Simulation summary

Crystal	Symmetry	System	Theory	Remark	Result	lab value
S₈Sn₃Ti	R3̄m	-	DFT (PBEsol)	-	electron effective mass 0.63 mₑ	-
K2Hg3Ge2S8	C2	-	rev-vdW-DF2	-	calculated band-gap energy 1.42 eV	band gap 2.7 eV (monoclinic)
CoNiW₂	Pmmm	-	DFT (r2SCAN)	-	E_f 0.14 eV per atom	-
HfSi	Cmmm	on the lattice of TiSi	DFT (PBEsol)	without LO-TO splitting	maximum zone-center phonon frequency (no LO-TO splitting) 412 cm^-1	-
PbZnTe2	I4/mcm	at 4 GPa	DFT (PBE)	-	lattice parameter a 7.805 Å; length of lattice vector c 6.987 Å; ρ 8.236 g/cm³; average nearest-neighbor distance ⟨dNN⟩ 2.851 Å; min. Te–1NN distance 2.686 Å; longest center-to-vertex distance in the Te coordination polyhedron 2.686 Å	-
CdI2-type HfS₂	-	-3.6% biaxial strain in the (0001) plane, other dimensions held	PBE+D3(BJ)	without LO-TO splitting	maximum zone-center phonon frequency (no LO-TO splitting) 355 cm^-1	unstrained HfS2 (P-3m1): highest zone-centre phonon 336 cm⁻¹ (single crystal, Raman scattering)
HfO₄Zr	Pc	+0.5% biaxial strain in the (010) plane	DFT (PBEsol)	-	total (electronic + ionic) dielectric constant 19.5	Hf0.5Zr0.5O2 (alloy, Pca21): static permittivity 36 (10 nm film, 1 kHz, zero bias, oxygen-rich (10 s ozone dose), ferroelectric, small-signal capacitance)
Sn4C9Si3	P3m1	-	MACE-MPA-0 (machine-learned potential)	-	cell volume per atom 13.4 Å³ per atom	-
Na₂O	P6₃/mmc	-	MACE-MPA-0 (machine-learned potential)	-	cell volume per atom 13.9 Å³ per atom	Na2O (Fm-3m): volume 14.25 Å³/atom (diffraction)
BN	-	2D sheet, +2.25% biaxial strain in its plane	DFT (PBEsol)	-	electron affinity χ 1.51 eV	-
FeMn₃Si₄	R3	+1% uniaxial strain along [0001]	DFT (PBE)	-	mean lateral strain ε_lat -0.224 %	-
Br₆K₃La	Fm3̄m	-	DFT (PBEsol)	-	lowest q = 0 optical phonon frequency ν_opt (minus sign if imaginary) -55.55 cm^-1	-